We ran OFR2 on face-centered cubic Au ([001] axis strained uniaxially by +3%) and found that its calculated VBM–CBM gap is 0.00 eV. In experiments on unstrained Au (Fm-3m), the band gap is 0 eV (a metal, no gap). When ordered Cs$_{0.5}$Na$_{0.5}$MgSb$_{0.25}$As$_{0.75}$ (I4mm) (biaxial ε$_{∥}$ = -1.2%, (001) plane) is calculated with LAK, the calculated direct gap E$_{g}$,dir is 1.406 eV. We ran r2SCAN+D3(BJ) on ordered Ca$_{3}$Mg$_{0.5}$Cd$_{1.5}$In (I4mm) and found that its E$_{f}$ is -0.41 eV atom⁻¹. We ran r2SCAN+SOC on Lu2InSe (R-3m) and found that its near-Fermi-level density of states (DOS, window half-width ≈ 0.2 eV) is 0.415 states/eV per atom and its average Fermi velocity is 5.516 10⁵ m/s.